First-principles data

formula	space group	system	functional	result	experimental value
HgZn4Te4S	I-4	-	HSE06	lattice constant a 9.597 Å; lattice constant c 6.078 Å; density 5.960 g/cm³; mean distance to the nearest neighbour 2.541 Å	-
Sr2In3Sn intermetallic	Cm	-	r2SCAN	lattice constant a 12.06 Å; lattice constant b 4.903 Å; lattice constant c 7.954 Å; density 5.839 g/cm³; mean distance to the nearest neighbour 3.141 Å; β of the conventional cell 129.4 °	-
TiNbAu intermetallic	P4/nmm	-	r2SCAN	lattice constant a 3.339 Å; lattice constant c 9.275 Å; density 10.85 g/cm³; mean distance to the nearest neighbour 2.762 Å; shortest distance from Nb to its first shell of neighbours 2.798 Å; longest distance from Nb to its first shell of neighbours 3.339 Å	-
beryllium magnesium telluride (BeMg3Te4)	Cm	uniaxial strain ε = -1.5% along [010]	r2SCAN	lattice constant a 14.74 Å; lattice constant b 4.324 Å; lattice constant c 7.764 Å; density 4.025 g/cm³; mean distance to the nearest neighbour 2.623 Å; shortest distance from Mg to its first shell of neighbours 2.743 Å	-
indium gallium nitride (InGa2N3)	Imm2	under 2.5 GPa	PBEsol	lattice constant a 3.261 Å; lattice constant b 9.834 Å; lattice constant c 4.647 Å; density 6.602 g/cm³; mean distance to the nearest neighbour 1.967 Å; shortest distance from N to its first shell of neighbours 1.933 Å	-
Ta2Nb7	C2/m	+1% biaxial strain in the (100) plane	r2SCAN	lattice constant a 13.45 Å; lattice constant b 4.715 Å; lattice constant c 5.543 Å; density 10.31 g/cm³; mean distance to the nearest neighbour 2.804 Å; shortest distance from Nb to its first shell of neighbours 2.780 Å	-
Y3IrPd2Al3	P-62m	-	r2SCAN	lattice constant a 7.035 Å; lattice constant c 4.132 Å; density 7.057 g/cm³; mean distance to the nearest neighbour 2.752 Å	-
CH2N4	P1	at 4 GPa	rVV10	lattice constant a 3.292 Å; lattice constant b 4.417 Å; lattice constant c 4.859 Å; density 1.897 g/cm³; mean distance to the nearest neighbour 1.174 Å; shortest distance from N to its first shell of neighbours 1.068 Å	CH2N4 (P1): a = 3.725, b = 4.773, c = 4.936 Å (293 K, X-ray diffraction, on the paper's own axes)